{"compound": "MgZnTe2", "space_group": "P3m1", "method": "DFT-PBEsol", "remark": "without LO-TO splitting", "highest-frequency Γ mode without LO–TO splitting [cm-1]": 263}
{"compound": "ordered Hf₀.₂Zr₀.₈N", "space_group": "R3̄m", "system": "+2% (0001) biaxial strain, out-of-plane dimension fixed", "method": "PET-OMat-S (machine-learned potential)", "energy relative to the unstrained structure [meV per atom]": 15.70, "average in-plane normal stress (+ tensile, − compressive) [GPa]": 10.09}
{"compound": "ordered TiSi₀.₅Ge₀.₅", "space_group": "Pmmm", "system": "-3% axial strain along [001] at fixed cross-section", "method": "DFT-PBEsol", "mean nearest-neighbour distance [Å]": 2.612, "minimum first-shell coordination distance d_min of Ge [Å]": 2.612, "longest Ge–neighbour distance in the first coordination sphere [Å]": 2.832}
{"compound": "Nb2 O8 Ta1 Ti1", "space_group": "Pm", "method": "SCAN", "density of states N(E) averaged over approximately EF ± 0.4 eV [states/eV per atom]": 0.482}
{"compound": "ScI3", "space_group": "P-31m", "method": "PBE+D3(BJ)", "lowest Γ-point phonon frequency excluding acoustic modes (imaginary reported as negative) [cm-1]": 51.86, "mean high-frequency relative permittivity": 5.597, "orientationally averaged refractive index in the long-wavelength limit": 2.366, "refractive index difference ne − no": -0.229}
{"compound": "As1 B1", "space_group": "P6₃/mmc", "system": "+3% (0001) biaxial strain, out-of-plane dimension fixed", "method": "GFN1-xTB (tight binding)", "remark": "without LO-TO splitting", "highest-frequency Γ mode without LO–TO splitting [cm-1]": 713, "observed": "unstrained As1 B1 (zinc blende, F-43m): highest zone-centre phonon = 698 cm⁻¹ (single crystal, 294 K, Raman spectroscopy)"}
{"compound": "bct Sn", "space_group": "I4/mmm", "system": "initialized in the I4/mmm phase", "method": "DFT-PBEsol", "volume per atom [A^3/atom]": 26.2, "observed": "volume = 29.51 Å³/atom (diffraction)"}
{"compound": "B6 Gd1", "space_group": "Pm3̄m", "system": "pressure: 2.5 GPa", "method": "DFT-PBEsol", "remark": "doubtful", "density of states N(E) averaged over approximately EF ± 0.2 eV [states/eV per atom]": 0.244, "spin polarization around the Fermi energy [%]": -63.87}
{"compound": "C1 Si3", "space_group": "P4̄m2", "method": "revPBE", "density of states N(E) averaged over approximately EF ± 0.2 eV [states/eV per atom]": 0.139}
{"compound": "ordered Ta₀.₅Nb₀.₅C", "space_group": "Fd3̄m", "method": "SevenNet-0 (machine-learned potential)", "formation energy [eV per atom]": -0.59}
{"compound": "Al6 Ni2 Ti3 V1", "space_group": "P2/m", "method": "DFT-PBE", "density of states N(E) averaged over approximately EF ± 0.4 eV [states/eV per atom]": 0.678}
{"compound": "wurtzite InAs", "space_group": "P63mc", "method": "WC", "K0 [GPa]": 57, "observed": "InAs (F-43m): bulk modulus = 59.1 GPa (300 K)"}
{"compound": "CuPt-ordered Ga2PAs", "space_group": "R3m", "system": "-0.75% biaxial strain in the (11-20) plane", "method": "PET-OMat-S (machine-learned potential)", "volume per atom [A^3/atom]": 22.1}
{"compound": "Cu1 S3 Sc1 Sr1", "space_group": "Cmcm", "system": "constrained to the SrLuCuS₃ lattice", "method": "DFT-PBE", "mean nearest-neighbour distance [Å]": 2.498, "average distance from the Sc site to its 6 nearest neighbors [Å]": 2.668}
{"compound": "Li1 Mn2 Na1 O4", "space_group": "P2", "system": "under uniaxial strain of -2% in the [001] direction", "method": "SevenNet-0+D3(BJ) (machine-learned potential)", "volume per atom [A^3/atom]": 10.2}
{"compound": "Cl6 Na2 Ti1", "space_group": "Fm3̄m", "method": "DFT-PBEsol", "volume per atom [A^3/atom]": 23.7}